First-principles data

crystal, symmetry, method, result, experiment
C15 CsBi₂, -, PBE+D3, v_L 2.39 km s⁻¹; shear sound velocity 1.21 km s⁻¹; θ_Debye 121 K, "Debye temperature = 123 K (single crystal, calorimetric, low-temperature specific heat)"
V6O13, C2/m, r2SCANh, K_0 183 GPa, -
bcc V, -, DFT-r2SCAN, energy required to separate the solid into free neutral atoms 4.67 eV per atom, cohesive energy = 514.2 kJ/mol (enthalpy of atomisation)
orthoferrite SmFeO3, Pnma, optB88-vdW, lattice parameter a 5.682 Å; length of lattice vector b 7.691 Å; unit-cell edge length c 5.374 Å, "a = 5.591, b = 7.711, c = 5.402 Å (295 K, powder XRD, on the paper's own axes)"
beta-pyrochlore CsOs₂O₆, -, vdW-DF-cx, magnetic moment 0.00 Bohr magnetons per atom, -
vulcanite CuTe, No. 59, r2SCAN+D3, average volume per atom 22.4 Å3/atom, volume = 21.37 Å³/atom (diffraction)
zinc-blende ZnTe, -, BEEF-vdW, calculated E_g^dir 0.97 eV, "band gap = 2.25 eV (cubic, 300 K)"
ThOSe, No. 129, DFT-HSE06, calculated E_gap 1.54 eV, "band gap = 1.65 eV (single crystal, single-crystal optical absorption)"
tetragonal KO₂, -, DFT (LDA), average volume per atom 14.9 Å3/atom, volume = 18.16 Å³/atom (diffraction)
KIO4, I41/a, r2SCAN+D4, calculated E_gap 3.13 eV, -
Zn2SiO4, R-3, DFT-r2SCAN, average volume per atom 12.4 Å3/atom, volume = 12.42 Å³/atom (diffraction)
HoAu₂, No. 139, DFT-r2SCAN, average volume per atom 20.4 Å3/atom, volume = 20.15 Å³/atom (diffraction)